Computed values

Within DD-RSH-CAM+SOC, Mg4SeTe3 (I-42m, #121) (+1.6% biaxial strain parallel to (001)) is found to have a theoretical bandgap energy of 3.35 eV. Hf3N2O3 (Cmcm) was studied in DFT (PBEsol) (remark: without LO-TO splitting), where its ω_max(Γ) equals 721 1/cm. Within MS2, SnSi6C (P-42m, #111) (remark: doubtful: it includes the strain energy of another functional's geometry) is found to have a formation energy from the elements of 0.34 eV per atom. Ga2ZnAuLa (I-4m2, #119) was studied in HSE06 hybrid DFT, where its formation energy from the elements equals -0.67 eV per atom. Pb2GeSiO8 (C2/m, #12) was studied in r2SCAN+rVV10, where its conduction-band effective mass equals 0.16 m0. CrNa2OCl5 (Cm, #8) was studied in PET-OMat-S (machine-learned potential), where its volume equals 26.0 Å³/atom. wolframite-type MoNiO4 (-1% biaxial strain parallel to (001)) was studied in DFT (PBEsol) (remark: not the ground state), where its magnetization M equals 0.33 μ_B/atom. Within r2SCAN meta-GGA, Rb2TeO2F4 (I4/m, #87) (-1.6% axial strain in the [001] direction) is found to have a unit-cell parameter a of 5.949 Å, a lattice constant c of 9.646 Å, a mass per unit volume of 3.955 g cm⁻³, a mean nearest-neighbour distance of 2.130 Å, a shortest center-to-vertex distance in the O coordination polyhedron of 1.806 Å and a longest O bond length in the first coordination shell of 1.806 Å. Within HSE06 hybrid DFT, CuLiP2 (C2/m, #12) (using the LiAuP2 cell parameters) is found to have a theoretical bandgap energy of 0.71 eV. Within GW (G₀W₀@r2SCAN), B2NP (P-4m2) is found to have a theoretical smallest direct gap of 2.417 eV. Within r2SCAN meta-GGA, Bi6In3CaSr2 (C2/m, #12) is found to have an average DOS within approximately ±0.4 eV of the Fermi level of 0.432 states/eV per atom, an isotropic shear modulus μ (Hill approximation) of 14.40 GPa, an isotropic Young's modulus in the Voigt–Reuss–Hill (VRH) scheme of 38.39 GPa, an ω_max(Γ) of the simulation cell of 153.2 1/cm, an excess enthalpy over a mechanical mixture of P4/mmm SrInBi2 and P4/mmm CaInBi2 of -0.192 meV per atom and a Voigt-Reuss-Hill Poisson ratio ν_VRH of 0.333. Within QSGW, PbSr3S4 (Pmmm, #47) is found to have a theoretical smallest direct gap of 3.798 eV. Within r2SCAN meta-GGA, AgAuCaLa (F-43m, #216) is found to have a volume of 25.6 Å³/atom. PdPtHf4 (P4/mmm, #123) (+1.2% axial strain in the [001] direction) was studied in r2SCAN meta-GGA, where its volume equals 19.3 Å³/atom. KNi2Se2 (I4/mmm) was studied in rev-vdW-DF2, where its theoretical bandgap energy equals 0.00 eV. In the lab, it shows a band gap of 0 eV (a metal, no gap). SnAl4Sb2Te (I-42m, #121) was studied in r2SCAN+rVV10 (remark: doubtful: it includes the strain energy of another functional's geometry), where its formation energy from the elements equals -0.18 eV per atom. Ti2SiO6 (C2, #5) was studied in evGW0@PBEsol, where its theoretical bandgap energy equals 7.32 eV. Cu2Ag (I4/mcm, #140) was studied in DFT (PBEsol), where its volume equals 14.6 Å³/atom. Zr2Te4SeS (Pm, #6) was studied in r2SCAN+D3(BJ)-ATM, where its volume equals 27.4 Å³/atom. Bi2Au3KRb2 (R-3m, #166) (2 GPa) was studied in DFT (PBEsol), where its volume equals 29.6 Å³/atom. InYSe2 (R3m, #160) was studied in DFT-LDA (remark: doubtful: it includes the strain energy of another functional's geometry), where its formation energy from the elements equals -1.28 eV per atom. Within DFT-LDA, full-Heusler SnNi2Zr (using the NbNi2Sn cell parameters) is found to have a theoretical bandgap energy of 0.00 eV. Experimentally, unstrained SnNi2Zr (Heusler, Fm-3m) has a band gap of 0 eV (a metal, no gap). Within r2SCAN meta-GGA, InTlK2Cl8 (I-4, #82) is found to have a formation energy from the elements of -1.54 eV per atom. Within r2SCAN+D3(BJ), Ag2CaGeS4 (I222, #23) (remark: doubtful) is found to have an ε∞ (isotropic average) of 6.492 and a long-wavelength index of refraction (isotropic average) of 2.548. Within DFT-LDA, SnMgO3 (R3c, #161) is found to have a volume of 10.9 Å³/atom. AlAu6Ta (P4/mmm, #123) was studied in r2SCAN meta-GGA (remark: without LO-TO splitting), where its ω_max(Γ) equals 244 1/cm. RhCoLa2Si6 (Amm2, #38) was studied in r2SCAN meta-GGA, where its formation energy from the elements equals -0.75 eV per atom. Within DFT (PBEsol), RhSrKH6 (F-43m, #216) is found to have a conduction-band effective mass of 0.59 m0. Ga2In3P3As2 (Imm2, #44) (-1% biaxial strain parallel to (001)) was studied in DFT (PBEsol), where its elastic strain energy equals 1.497 meV per atom and its average in-plane stress (tensile positive) equals -1.001 GPa. Within N12-SX, PtSr2H4 (I4/mmm, #139) (+2% biaxial strain parallel to (001)) is found to have a theoretical bandgap energy of 1.34 eV. Within DFT-LDA, NaAgGe2H6 (Pm) is found to have a reciprocal of the direction-averaged inverse hole effective mass of 0.594 m0. Within HSE06 hybrid DFT, Sr2CdO3 (P-3m1) is found to have a unit-cell parameter a of 3.557 Å, a lattice constant c of 8.513 Å, a mass per unit volume of 5.976 g cm⁻³, a mean nearest-neighbour distance of 2.477 Å and a mean nearest-neighbour (NN) distance of cadmium for a coordination number of 6 of 2.426 Å.